First-principles data

| crystal | space group | case | functional | remark | result | lab value |
|---|---|---|---|---|---|---|
| WSSe | - | sheet, two layers, parallel, S over Se | PBE+D3(BJ) | - | unit-cell edge length a 3.219 Å; mean distance to the closest neighbouring atom 2.454 Å; separation of the outermost nuclei along the surface normal 10.10 Å; interlayer separation d (center to center) 6.840 Å | - |
| orthorhombic palladium monogermanide | - | - | DFT (r2SCAN) | - | unit-cell edge length a 5.798 Å; b-axis lattice constant 3.546 Å; lattice parameter c 6.283 Å; ρ 9.206 g/cm³; mean distance to the closest neighbouring atom 2.496 Å; average distance between Ge and its 8 nearest neighbours 2.673 Å | a = 5.782, b = 3.481, c = 6.259 Å (diffraction, on the paper's own axes) |
| magnesium phosphide (Mg₃P₂) | Pn-3m, No. 224 | - | PBE+D3(BJ) | doubtful: it includes the strain energy of another functional's geometry | enthalpy of formation -0.5 eV per atom | Mg3P2 (Ia-3): formation enthalpy = -464.6 kJ/mol (298 K, relative to white phosphorus) |
| CsSnClIBr | P4/mmm, No. 123 | superlattice with 2/2 periodicity | DFT-PBE | - | average electron effective mass 0.12 m_0 | - |
| indium monoselenide (InSe) | - | 2D slab | DFT-PBEsol | - | theoretical direct gap Eg,dir 1.667 eV | - |
| HfZrTi2Si4 | Pm | 1 + 1 superlattice | DFT (r2SCAN) | - | enthalpy of formation -0.8 eV per atom | - |
| CdHgZn₂S₂Se₂ | P3m1, No. 156 | superlattice with 1/1 periodicity | Stillinger-Weber (force field) | - | bulk modulus B0 69 GPa | - |
| CsRbCu₂S₄ | Amm2, No. 38 | superlattice with 1/1 periodicity | PET-OMAD-S (machine-learned potential) | - | volume 32 A^3/atom | - |
| Y2Fe2CuNi6Pt | P-6m2 | 2 + 2 superlattice | DFT-PBEsol | - | ρ 8.963 g/cm³; mean distance to the closest neighbouring atom 2.481 Å; unit-cell edge length a 4.932 Å; lattice parameter c 15.83 Å; average distance between Pt and its 6 nearest neighbours 2.501 Å; average distance between Cu and its 6 nearest neighbours 2.402 Å | - |
| Hf3O | P6322 | - | SevenNet-l3i5 (machine-learned potential) | - | enthalpy of formation -1.4 eV per atom | - |
| GaSe | - | sheet, two layers, parallel, Se over a hollow | revPBE+D3(BJ) | - | theoretical band-gap energy 1.6 eV | - |
| hafnium diselenide (HfSe₂) | - | 2D slab, two monolayers in the same orientation, selenium above selenium | optB86b-vdW | - | E_vac − E_VBM 6.3 eV | - |